| Crystal | Symmetry | Case | Functional | Remark | Result | measured |
|---|---|---|---|---|---|---|
| Ru2NiAl3 | Pmmm | +2.25% uniaxial strain along [100], other dimensions held | r²SCAN+rVV10 | - | density of states within about 0.4 eV of the Fermi energy 0.323 states/eV per atom; strain energy 6.853 meV per atom; longitudinal stress in uniaxial tension (+) or compression (−) 7.451 GPa | - |
| tetragonal Sn2CO2 | I-4m2 | - | r²SCANh | - | calculated direct band gap 1.191 eV | - |
| rhombohedral RuAg | R-3m | - | MACE-MPA-0 (machine-learned potential) | - | V/N 15.6 Å^3/atom | - |
| rhombohedral B6N5As | R32 | - | rVV10 | without LO-TO splitting | top zone-centre optical mode 1419 cm-1 | - |
| Al2AsSb | P-4m2 | +2% biaxial strain in the (001) plane, other dimensions held | GW (G0W0 from PBE) | - | calculated direct band gap 0.989 eV | - |
| Sn3Si5 | P-43m | - | DFT (PBE) | - | formation energy per atom 0.15 eV per atom | - |
| BaYMn2O5 | P4/mmm | -1.2% uniaxial strain along [001] | DFT (PBEsol) | not the ground state | net magnetic moment μ 0.82 μ_B/atom | unstrained BaYMn2O5 (P4/nmm): saturation moment per atom 0.1056 μB (powder, magnetization) |
| cubic IrSi2 | Fm-3m | - | optB88-vdW | - | density of states within about 0.2 eV of the Fermi energy 0.371 states/eV per atom; mean Fermi speed 7.383 10⁵ m/s | - |
| KSe | P-62m | on the lattice of KTe | DFT (PBEsol) | - | calculated direct band gap 1.182 eV | - |
| trigonal GaAl2Sb3 | P3m1 | - | DFT (PBEsol) | - | G_VRH 29.56 GPa; VRH Young's modulus 74.83 GPa; elastic stiffness constant C11 97.87 GPa; elastic stiffness constant C12 33.74 GPa; elastic stiffness constant C13 28.05 GPa | - |
| orthorhombic LuGaSn | Imma | - | revPBE+D3(BJ) | doubtful: it includes the strain energy of another functional's geometry | formation energy per atom -0.41 eV per atom | - |
| PbO | - | two-dimensional crystal, +1% uniaxial strain along a shortest lattice vector | PBE0@PBE | - | CBM depth below vacuum 1.63 eV | - |